First-principles data

compound & space group & experimental value & theory & result \\
\hline
AlB2-type CrB2 & P6/mmm & ordered moment = 0.5 μB (hexagonal C32 (AlB2-type), single crystal, for Cr, neutron scattering) & vdW-DF2 & DOS within ~0.2 eV of EF 0.658 states/eV per atom; average vF 2.995 10⁵ m/s; spin polarization P close to the Fermi level 51.52 %; maximum local spin moment 1.667 Bohr magnetons \\
tetragonal BP & P42/mnm & BP (F-43m): volume = 11.77 Å³/atom (diffraction) & HSE06 & volume 12.2 A^3/atom \\